Ga5AlN6 (space group P31m) was studied in PET-OMat-S+D3(BJ) (machine-learned potential), where its volume equals 11.3 Å³ per atom.

Within BLYP, trigonal Al2NP (space group #156) ((0001) biaxial strain, ε = -0.5%) is found to have a volume of 15.9 Å³ per atom.

cubic Rb2AsAgCl6 (space group #225) was studied in HSE06, where its volume equals 28.0 Å³ per atom.

Within r2SCAN+SOC, trigonal TiSi4TaC6 (space group #156) ((10-10) biaxial strain, ε = -1.2%) is found to have a volume of 11.2 Å³ per atom.

Within rVV10, triclinic Se5S3 (space group #1) is found to have a volume of 27.6 Å³ per atom.

monoclinic titanium disulfide (TiS2) (space group #12) was studied in r²SCAN, where its volume equals 19.4 Å³ per atom. Experiment gives TiS2 (P-3m1) a volume of 19.14 Å³/atom (diffraction).

rhombohedral GaAl3N4 (space group #166) (-1.5% uniaxial deformation along [1-100]) was studied in PBEsol, where its volume equals 8.5 Å³ per atom.

rock-salt TaC (space group Fm-3m) (-1.5% biaxial strain in the (110) plane) was studied in AM05, where its volume equals 10.7 Å³ per atom. Measurements on unstrained TaC (Fm-3m) find a volume of 11.04 Å³/atom (diffraction).

Within PBEsol, TiNiPtAl (space group F-43m) is found to have a volume of 13.7 Å³ per atom.

CaAg2In (space group Fm-3m) was studied in HSE06, where its volume equals 22.0 Å³ per atom.

Within HSE06, rhombohedral Ti2Nb2Ru (space group #166) is found to have a volume of 16.3 Å³ per atom.

In2Al2NP3 (space group Pmm2) (+3% uniaxial strain along [010]) was studied in r2SCAN+SOC, where its volume equals 20.2 Å³ per atom.

tetragonal YNiLiSi2 (space group #119) was studied in PBEsol, where its volume equals 15.2 Å³ per atom.

TaWMoN3 (space group R3) was studied in r2SCAN+D3(BJ)-ATM, where its volume equals 10.3 Å³ per atom.

Mg2Sn2P3As (space group C2) (+1.5% biaxial strain in the (001) plane) was studied in SOGGA, where its volume equals 25.6 Å³ per atom.

rhombohedral BaPt4O8 (space group #166) was studied in PBEsol, where its volume equals 16.1 Å³ per atom.

orthorhombic HfSnO4 (space group #65) was studied in LDA, where its volume equals 12.0 Å³ per atom.

Ag2Zn (space group I4/mmm) (-1.2% biaxial strain in the (100) plane) was studied in HSE06, where its volume equals 16.5 Å³ per atom.

Sc2CuAgSe4 (space group Cm) was studied in r²SCAN, where its volume equals 22.3 Å³ per atom.

cubic boron arsenide (space group #216) ((110) biaxial strain, ε = +1%) was studied in PET-OMat-S (machine-learned potential), where its volume equals 14.2 Å³ per atom. In experiments on unstrained BAs (F-43m), the volume is 13.63 Å³/atom (diffraction).

Within PBEsol, tetragonal Ti2Ru2NiCuAl2 (space group #115) is found to have a volume of 13.3 Å³ per atom.

orthorhombic magnesium tungstate (MgWO4) (space group #63) was studied in PET-OMAD-S (machine-learned potential), where its volume equals 13.2 Å³ per atom. In the lab, MgWO4 (P2/c) shows a volume of 10.98 Å³/atom (diffraction).

Within PBEsol, orthorhombic ZnHg3S4 (space group #38) is found to have a volume of 23.8 Å³ per atom.

CaS3 (space group P-421m) was studied in r²SCAN, where its volume equals 20.5 Å³ per atom.

Within PET-OMAD-S (machine-learned potential), cubic Pb3P4 (space group #215) is found to have a volume of 25.8 Å³ per atom.

beta-cristobalite-type GeO2 (space group I-42d) was studied in r²SCAN, where its volume equals 16.1 Å³ per atom. Experimentally, GeO2 (P42/mnm) has a volume of 9.23 Å³/atom (diffraction).

orthorhombic ZrNbN2 (space group #51) was studied in MS-B86bl, where its volume equals 11.3 Å³ per atom.

Within PBEsol, trigonal Mg2Zn4Se5Te (space group #143) is found to have a volume of 24.5 Å³ per atom.

Within rMS-RPBEl, cubic K2HgTe (space group #225) is found to have a volume of 39.9 Å³ per atom.

Within PBEsol, hexagonal CaPt3Al2 (space group #191) is found to have a volume of 17.4 Å³ per atom.

LiZnPO4 (space group I-4) (-0.5% uniaxial strain along [100]) was studied in optB88-vdW+U, where its volume equals 11.6 Å³ per atom. Measurements on unstrained LiZnPO4 (Cc) find a volume of 11.97 Å³/atom (diffraction).

Ti4MoWAl6 (space group C2/m) was studied in r²SCAN, where its volume equals 15.6 Å³ per atom.